Task: estimate the revPBE result for AgLiO [No. 123].
Answer: volume per atom 13 Å³ per atom

Task: estimate the GGA-PBEsol result for BaSrTiNbO₆ [No. 216].
Answer: volume per atom 13 Å³ per atom

Q: What does PET-MAD-S 1.6 (machine-learned potential) give for In6Se7 [P21/m] (-1.5% biaxial strain in the (100) plane)?
A: The volume per atom is 26 Å³ per atom.
When unstrained In6Se7 (P21) is measured, the volume is 25.55 Å³/atom (diffraction).

Task: estimate the revTPSS result for bcc Au.
Answer: volume per atom 17 Å³ per atom
When Au (Fm-3m) is measured, the volume is 16.88 Å³/atom (293 K, diffraction).

Task: estimate the rigid-ion Morse (force field) result for MgZn₂O₃ [No. 36] (ε_biax = +1.5% in the (001) plane).
Answer: volume per atom 12 Å³ per atom

Task: estimate the GGA-PBEsol result for AgCuPdSn [No. 160] (at 6 gigapascals).
Answer: volume per atom 15 Å³ per atom

Task: estimate the r²SCAN result for Si2GeSn [Pmm2].
Answer: volume per atom 24 Å³ per atom

Q: What does r²SCAN give for B2 NiZn?
A: The volume per atom is 12 Å³ per atom.
When NiZn (Pm-3m) is measured, the volume is 12.30 Å³/atom (diffraction).

Task: estimate the r²SCAN result for Zr2WTiSi4 [Pm].
Answer: volume per atom 16 Å³ per atom

Q: What does PET-OMat-S (machine-learned potential) give for InCu₃O₂ [No. 166] (at 7.5 gigapascals)?
A: The volume per atom is 15 Å³ per atom.

Task: estimate the PET-MAD-S 1.6 (machine-learned potential) result for NaInH4 [R-3m].
Answer: volume per atom 11 Å³ per atom

Task: estimate the DFT-LDA result for TiS₂ [No. 164].
Answer: volume per atom 17 Å³ per atom
In the lab, it shows a volume of 19.14 Å³/atom (diffraction).

Q: What does r²SCAN give for ZrSi4GeN8 [I-4]?
A: The volume per atom is 11 Å³ per atom.

Task: estimate the PET-OMAD-S (machine-learned potential) result for KLaTi2O6 [Amm2] (+2% uniaxial strain along [100]).
Answer: volume per atom 12 Å³ per atom

Q: What does PET-OMat-S (machine-learned potential) give for Te₂MoO₉ [No. 164]?
A: The volume per atom is 14 Å³ per atom.

Task: estimate the GGA-PBE result for SnGeSTe [No. 8] (uniaxial strain ∥ [010]: -3%).
Answer: volume per atom 27 Å³ per atom

Task: estimate the GFN1-xTB (tight binding) result for Ag₂ClI [No. 166].
Answer: volume per atom 25 Å³ per atom

Task: estimate the GFN1-xTB (tight binding) result for 2H-WSe₂ (ε_biax = -2% in the (0001) plane).
Answer: volume per atom 18 Å³ per atom
Experiment gives unstrained WSe2 (P63/mmc) a volume of 20.26 Å³/atom (diffraction).

Task: estimate the DFT-LDA result for TlIn [No. 74].
Answer: volume per atom 26 Å³ per atom

Task: estimate the optB88-vdW result for PtHgIn [No. 156] (P3m1 configuration, 33% heteroatomic pairs).
Answer: volume per atom 23 Å³ per atom

Q: What does revPBE give for LaYTi₂O₆ [No. 225]?
A: The volume per atom is 12 Å³ per atom.

Task: estimate the PET-MAD-S 1.6+D3(BJ) (machine-learned potential) result for 19H-SiC [No. 156].
Answer: volume per atom 10 Å³ per atom
When it is measured, the volume is 10.34 Å³/atom (diffraction).

Task: estimate the GGA-PBEsol result for B20 CoGe.
Answer: volume per atom 12 Å³ per atom

Q: What does PET-OMat-S (machine-learned potential) give for ScInN₂ [No. 156]?
A: The volume per atom is 12 Å³ per atom.